First-principles data

- MgZnO2 (magnesium zinc oxide) (space group Cm, #8): HSE06 hybrid DFT calculated widest band gap in the vicinity of the Fermi level 3.775 eV, calculated E_LUMO − E_HOMO 3.775 eV; vs measured: Mg0.5Zn0.5O (alloy): band gap 4.5 eV (film)
- intermetallic NiCu3 (space group R-3m, #166), (11-20)-oriented surface, thickness t = 7.4 Å: DFT (PBE) calculated E_gap 0.00 eV; vs measured: bulk Cu0.75Ni0.25 (alloy, Fm-3m): band gap 0 eV (metallic, no gap)
- Ga3Al2PSb4 (space group Imm2, #44), (100)-oriented surface, thickness t = 4.2 Å: DFT (PBEsol) calculated minimum direct energy gap 0.532 eV
- HfSTe (space group P3m1, #156), As_Te center, site fraction 1/9: PBE+D3(BJ) substitution energy 0.82 eV
- α-quartz SiO2: DFT (PBEsol) heat of formation -2.77 eV atom⁻¹; vs measured: formation enthalpy -910.9 kJ/mol, or -3.147 eV/atom (298 K, Kubaschewski thermochemical tables)
- Si2GeSn (space group R3m, #160), (11-20)-oriented surface, H-passivated thin film, t = 4.1 Å: DFT (PBEsol) conduction band minimum below the vacuum level 2.97 eV
- NbW2CN2 (space group P-6m2), Bi substituting for W, under -2.4% of biaxial strain in the (0001) plane (on the ordered crystal's own axes), 1 in 8: DFT (PBE) N(E) within ~0.4 eV of EF 0.298 states/eV per atom
- Hg2Zn2S3Se (space group P3m1, #156): PET-MAD-S 1.6 (machine-learned potential) bulk modulus K 60 GPa